Simulation summary

Calculations on C15 NbCo2 (geometry optimized with r2SCAN) with RPA yield a cohesive energy per atom of 5.17 eV per atom.
When CsSc(SeO3)2 (Pnma) is measured, the optical gap is 5.2 eV (298 K, UV-vis diffuse reflectance). With an optimally tuned hybrid with spin-orbit coupling, we obtain for CsSc(SeO3)2 [Pnma] (on the r2SCAN structure) a computed band gap Eg of 7.05 eV.
As measured, Sc3In (P63/mmc) has a volume of 23.13 Å³/atom (diffraction). Calculations on hexagonal Sc3In [P63/mmc] with BEEF-vdW yield a volume of 23.4 Å^3/atom.
With vdW-DF2, we obtain for gamma-CuTi-type ZrAg a formation energy from the elements of -0.12 eV per atom.
Calculations on Ti5Si3 [P63/mcm] with vdW-DF-cx yield a magnetic moment of 0.00 μB per atom.
As measured, FeB (Pnma) has a bulk modulus of 248 GPa (powder, X-ray diffraction in a diamond anvil cell to 24 GPa). With revTPSS, we obtain for B27 iron monoboride a B0 of 311 GPa.
Calculations on Pb2O3 (lead sesquioxide) [P21/c] with AM05 yield a length of lattice vector a of 7.603 angstrom, a b-axis lattice constant of 5.683 angstrom, a cell length c of 7.870 angstrom and a beta of 112.77 degrees.
When V6O13 (C2/m) is measured, the volume is 11.49 Å³/atom (diffraction). With r2SCAN+rVV10, we obtain for V6O13 [C2/m] a volume of 11.3 Å^3/atom.
Calculations on orthorhombic cesium sulfate with HSE06+D3 yield a computed band gap Eg of 7.24 eV.
Experimentally, SrClF (P4/nmm) has a = 4.126 Å (PbFCl type). With revTPSS, we obtain for matlockite-type SrClF [P4/nmm] a length of lattice vector a of 4.130 angstrom and a cell length c of 6.985 angstrom.
Experiment gives LuNi2B2C (I4/mmm) a C11 of 293.9 GPa (77 K, ultrasonic phase method) and a C12 of 163.4 GPa (77 K, ultrasonic phase method). Calculations on LuNi2B2C (lutetium nickel borocarbide) [I4/mmm] with vdW-DF3-opt2 yield a G (polycrystalline average) of 76.2 GPa, a polycrystalline Young's modulus E of 203 GPa, a polycrystalline Poisson's ratio ν of 0.329, a C11 of 285 GPa, a C12 of 169 GPa and a C13 of 139 GPa.
Calculations on alpha-bismuth telluride with HSEsol (remark: the highest of several in any direction) yield a Γ-point LO phonon wavenumber of 149 cm⁻¹.